- trigonal TiZrPtSe$_{6}$ in P312: r2SCAN+rVV10 average volume per atom 23.7 A^3/atom
- Hf2GaN in R3m, at 2.5 GPa: r2SCAN average volume per atom 15.2 A^3/atom
- PtAg3 in Pm-3m: r2SCAN average volume per atom 16.6 A^3/atom
- kesterite Li$_{2}$CuPS$_{4}$: PET-OMAD-S+D3(BJ) (machine-learned potential) average volume per atom 17.4 A^3/atom
- trigonal InAl$_{3}$P$_{3}$Bi in P3m1: PET-OMat-S (machine-learned potential) average volume per atom 24.9 A^3/atom
- trigonal Zr$_{2}$SnS$_{5}$Se in P3m1, at 2 GPa: r2SCAN+D3(BJ) average volume per atom 22.0 A^3/atom
- tetragonal Fe$_{3}$SnAl$_{2}$ in P4/mmm: PBEsol average volume per atom 12.5 A^3/atom
- orthorhombic PtAu$_{5}$ in Cmmm, -1.2% biaxial strain in the (100) plane: rMS-RPBEl average volume per atom 16.6 A^3/atom
- orthorhombic CdBe$_{3}$Te$_{4}$ in Pmm2: HSE06 average volume per atom 25.1 A^3/atom
- Pd3Al in Immm: r2SCAN+rVV10 average volume per atom 14.4 A^3/atom
- V4Rh in C2/m: MACE-MPA-0 (machine-learned potential) average volume per atom 13.6 A^3/atom
- cubic CuSn$_{2}$ in Fm$\bar{3}$m: SevenNet-0 (machine-learned potential) average volume per atom 23.2 A^3/atom
- tetragonal LaLuV$_{2}$O$_{8}$ in I$\bar{4}$m2, +1% biaxial strain in the (001) plane: PBEsol average volume per atom 14.0 A^3/atom
- orthorhombic InGaAlAs$_{3}$ in C222$_{1}$: PET-OMAD-S+D3(BJ) (machine-learned potential) average volume per atom 23.7 A^3/atom
- tetragonal ZrTi$_{2}$Cu in P4/mmm: r2SCAN+rVV10 average volume per atom 17.0 A^3/atom
- rocksalt barium oxide in Fm$\bar{3}$m, at 0.5 GPa: WC average volume per atom 20.5 A^3/atom
- cubic Fe$_{3}$Ge in Pm$\bar{3}$m, -0.8% biaxial strain in the (001) plane: PBEsol average volume per atom 11.4 A^3/atom [measured: unstrained Fe3Ge (P63/mmc): volume 12.21 Å³/atom (diffraction)]
- tetragonal Ta$_{3}$RuCd$_{2}$ in P4/mmm: r2SCAN average volume per atom 17.9 A^3/atom
- tetragonal Rb$_{2}$AuBr in P4/mmm: PBEsol average volume per atom 33.3 A^3/atom
- tetragonal TaNbRh$_{4}$Al$_{6}$ in I4/mmm: HSE06 average volume per atom 14.2 A^3/atom
- tetragonal BaAgGa in P4/nmm: r2SCAN+SOC average volume per atom 28.8 A^3/atom
- tetragonal LaRhGe in P4/nmm: r2SCAN+rVV10 average volume per atom 21.6 A^3/atom
- Hf3S2Se3Te in P3m1, -0.8% biaxial strain in the (0001) plane: LDA average volume per atom 22.7 A^3/atom
- tetragonal HfAu$_{2}$ in I4/mmm: r2SCAN+rVV10 average volume per atom 18.1 A^3/atom